DFT results

Formula  Symmetry  System  experiment  Theory  Volume [Å³ per atom]
GdK3I6  C2  -  -  r²SCAN+rVV10  46.4
CuCdAlTe3  Cc  -  -  HSE06 hybrid DFT  30.0
CoFe7  P4/mmm  -  -  r²SCAN+rVV10  11.4
Dy14Pb3S24  C2  -  -  HSE06 hybrid DFT  21.6
GaInMgO4  P4_122  -  -  r²SCANh  11.1
La4B2N5  C2/m  -  -  r2SCAN meta-GGA  15.0
IrSb2  P2_1/c  -  -  r²SCAN+rVV10  22.1
SnCdK2O4  C2  -  -  r2SCAN meta-GGA  17.8
Sc6TeSe3  P2_1/m  -  -  GGA-PBEsol  21.5
Al4CON2  Pmn2_1  -  -  r2SCAN meta-GGA  10.7
IrScSi  Pnma  -  -  r²SCAN+rVV10  15.8
Ta2SrNaO6F  Imma  -  -  r2SCAN meta-GGA  13.2
WTeS  P-3m1  -  -  r²SCAN+D4  21.8
Mg2CoAl8  P4/mmm  -  -  r2SCAN meta-GGA  16.4
La2C3N6  R-3c  -  -  HSE06 hybrid DFT  19.3
UCo  I213  no spin  UCo (I213): volume 16.05 Å³/atom (diffraction)  r2SCAN meta-GGA  15.3
In2Ba6O  P2_1/c  -  -  r2SCAN meta-GGA  40.3
Cu3Pd2Tb  P6/mmm  -  -  r2SCAN meta-GGA  15.8
TiBi2O5  Cmc2_1  -  -  r2SCAN meta-GGA  15.5
Ga2Ca2O5  Pbca  -  -  r2SCAN meta-GGA  12.7
Tl2TeI6  P2_1/c  -  volume 40.12 Å³/atom (diffraction)  r²SCAN+rVV10  40.1
Be3Mn  P4/mmm  -  -  r2SCAN meta-GGA  8.7
AlV8C4  C2/m  -  -  r2SCAN meta-GGA  11.2
Y3ScO6  R-3  -  -  r2SCAN meta-GGA  14.1